Computed values

Within r2SCAN + SOC, Co₆LaSi₄ (P-6m2, #187) is found to have a magnetic anisotropy constant of 0.043 MJ/m³ and a magnetic anisotropy energy of 0.013 meV per magnetic atom.
Within r2SCAN+rVV10, AuCuTe₄ (P2/c, #13) is found to have a quadrupole coupling size (Au) of 279 MHz and a highest NQR line (Au) of 141 MHz.
Ag3AsO4 (C2/c) was studied in GW (G0W0 from r2SCAN), where its calculated least direct gap equals 2.10 eV, its calculated band gap with spin-orbit coupling equals 1.58 eV and its calculated least direct gap with spin-orbit coupling equals 2.08 eV. In experiments on Ag3AsO4 (P-43n), the optical gap is 1.55 eV (from a Tauc plot for direct transitions, at an unstated temperature, by diffuse reflectance, on a powder) and the band gap is 1.6 eV (powder).
Silicon on the aluminum site paired with magnesium on the aluminum site in rhombohedral perovskite lanthanum aluminium oxide was studied in DFT-HSE06 (remark: a level of Mg_Al–Si_Al may be missing; shallow levels aren't counted), where its highest stable charge equals 2 e and its lowest stable charge equals 0 e.
Within DFT-r2SCAN, the 193Ir Mössbauer spectrum of MnNiIrGa (I-4m2) is found to have a quadrupole splitting (Ir) of 1.67 mm/s, a field gradient Vzz (Ir) of 10.8 ×10²¹ V/m² and a field gradient's asymmetry (Ir) of 0.00.
Within r2SCAN + SOC, MnFeP2 (P21/m) is found to have an orbital moments (spins along b, Mn) of 0.020 μB, an orbital moments (spins along b, Fe) of 0.021 μB, an orbital moments (spins along [−0.73 0 1], Mn) of 0.024 μB and an orbital moments (spins along [−0.73 0 1], Fe) of 0.023 μB.
Gadolinium on the copper site in Cu₂HfTe₃ (C2/m, #12) (Wyckoff position 4i (0.29, 0, 0.58), at the chemical potential limit that most favours the defect) was studied in r2SCAN with HSE06 band edges, where its formation energy with Fermi level at valence band top (charge +2) equals 1.49 eV.
Al₂K₂O₇Sb₂ (P-3m1, #164) (temperature: 300 K) was studied in DFT-r2SCAN, where its four phonon percent of heat carrying phonons scattering equals 17 and its tunnelling percent of conductivity equals 14.
AlCrGa (P4₂/mmc, #131) was studied in r2SCAN + SOC, where its magnetic anisotropy energy equals -0.071 meV per magnetic atom.
Within r2SCAN+rVV10 shifted to the HSE06 gap, C₈H₆AgNO₂ (P2₁/c, #14) is found to have an onset of direct absorption at 10 per μm of 4.25 eV.
IrY₄ (I4/m, #87) was studied in DFT-r2SCAN, where its field gradient Vzz (Ir) equals 5.69 ×10²¹ V/m², its field gradient's asymmetry (Ir) equals 0.00, its quadrupole coupling size (Ir) equals 112 MHz and its highest NQR line (Ir) equals 56.1 MHz.
A calcium self-interstitial in two-layer pseudowollastonite (monocalcium silicate) (C2/c, #15) (under the most favorable growth conditions for the defect) was studied in r2SCAN with HSE06 band edges, where its formation energy with Fermi level in mid gap equals 0.48 eV.